Simulation summary

NaAu3S2 in Fd-3m was studied in LDA, where its energy of formation equals -0.23 eV per atom.
TiNbC2 (titanium niobium carbide) in P63mc, no. 186 was studied in r²SCAN (remark: doubtful: it includes the strain energy of another functional's geometry), where its energy of formation equals -0.38 eV per atom.
Sr2TiNbO6 (strontium titanium niobium oxide) in P4/mmm, no. 123 was studied in SCAN (remark: doubtful: it includes the strain energy of another functional's geometry), where its energy of formation equals -3.37 eV per atom.
intermetallic AgCu2Sn in Pmm2, no. 25 was studied in PBEsol, where its energy of formation equals 0.03 eV per atom.
In experiments on ScPt3 (Pm-3m), the formation enthalpy is -380 kJ/mol, or -0.98 eV/atom. Within PBEsol, L12 ScPt3 (remark: doubtful: it includes the strain energy of another functional's geometry) is found to have an energy of formation of -1.05 eV per atom.
A two-dimensional structure of ScSbSeTe2 was studied in PET-OMAD-S (machine-learned potential), where its energy of formation equals -0.72 eV per atom.
Within LDA, Sc4AlInN6 (scandium aluminum indium nitride) in C2/m, no. 12 (remark: doubtful: it includes the strain energy of another functional's geometry) is found to have an energy of formation of -1.80 eV per atom.
Within PET-OMAD-S (machine-learned potential), Ta2WSi3C6 in P3m1 is found to have an energy of formation of 0.12 eV per atom.
Within TPSS, ordered Mg0.5Zn0.5O in Cm, no. 8 (Cm-ordered, unlike-pair fraction 50%) (remark: doubtful: it includes the strain energy of another functional's geometry) is found to have an energy of formation of -2.07 eV per atom.
Hf3Si4C3Ge4 in R3m was studied in r2SCAN+rVV10, where its energy of formation equals 0.18 eV per atom.
In3AlSb2As2 in C2 was studied in AM05 (remark: doubtful: it includes the strain energy of another functional's geometry), where its energy of formation equals -0.16 eV per atom.
Within PBE, Fe3NiB2 (iron nickel boride) in Fmm2, no. 42 (remark: doubtful: it includes the strain energy of another functional's geometry) is found to have an energy of formation of -0.25 eV per atom.
Within r²SCAN, Ag2VF6 (silver vanadium fluoride) in P-3m1, no. 164 (remark: doubtful: it includes the strain energy of another functional's geometry) is found to have an energy of formation of -2.16 eV per atom.
Within r²SCAN, IrCuGe2 in Pnnm (remark: doubtful: it includes the strain energy of another functional's geometry) is found to have an energy of formation of -0.16 eV per atom.
In the lab, RbCdBr3 (Pnma) shows a formation enthalpy of -727 kJ/mol (by solution calorimetry). Within LDA, rubidium cadmium tribromide (RbCdBr3) in P63mc, no. 186 is found to have an energy of formation of -1.52 eV per atom.
NbSiC2 in P3m1, no. 156 was studied in PBE (remark: doubtful: it includes the strain energy of another functional's geometry), where its energy of formation equals 0.03 eV per atom.
Within PBE+U, LiFeS2O8 in P21 is found to have an energy of formation of -1.96 eV per atom.
Within PBEsol, CrTiCN in Cm, no. 8 is found to have an energy of formation of -0.86 eV per atom.
In experiments on SrF2 (cubic, Fm-3m), the formation enthalpy is -1217.1 kJ/mol (298 K). Within PET-MAD-S 1.6+D3(BJ) (machine-learned potential), strontium difluoride (SrF2) in Pmc21, no. 26 is found to have an energy of formation of -4.09 eV per atom.
Ca3GeS in Pm-3m was studied in PBEsol, where its energy of formation equals -0.98 eV per atom.
InLi7O4 (indium lithium oxide) in C2/m, no. 12 was studied in SevenNet-l3i5 (machine-learned potential), where its energy of formation equals -1.39 eV per atom.
Within PBEsol, MnNiC2O6 in R-3, no. 148 is found to have an energy of formation of -1.31 eV per atom.
Within PBE+U, K2MnVF8 (potassium manganese vanadium fluoride) in P2/c, no. 13 is found to have an energy of formation of -3.08 eV per atom.
Within PBE+D3, Ga4P3As in Cm (remark: doubtful: it includes the strain energy of another functional's geometry) is found to have an energy of formation of -0.40 eV per atom.
Within LDA, Pb4NF4Cl in Cm (remark: doubtful: it includes the strain energy of another functional's geometry) is found to have an energy of formation of -1.46 eV per atom.
Ga2AlN3 (gallium aluminum nitride) in P63mc, no. 186 was studied in PBE (remark: doubtful: it includes the strain energy of another functional's geometry), where its energy of formation equals -0.76 eV per atom.
Within MACE-MPA-0 (machine-learned potential), TaNb2CN2 in C2/m, no. 12 is found to have an energy of formation of -0.84 eV per atom.
Within PET-OMAD-S (machine-learned potential), BaSrPI in R3m is found to have an energy of formation of -1.49 eV per atom.
Within PBE, In2GaP3 in P3m1 is found to have an energy of formation of -0.27 eV per atom.
SrSnP (strontium tin phosphide) in P4/nmm, no. 129 was studied in PBEsol, where its energy of formation equals -0.77 eV per atom.
NbMo3SSe7 in P3m1 was studied in rev-vdW-DF2 (remark: doubtful: it includes the strain energy of another functional's geometry), where its energy of formation equals -0.74 eV per atom.
intermetallic Tm3Ni6Sn5 in Immm, no. 71 was studied in PBE, where its energy of formation equals -0.50 eV per atom.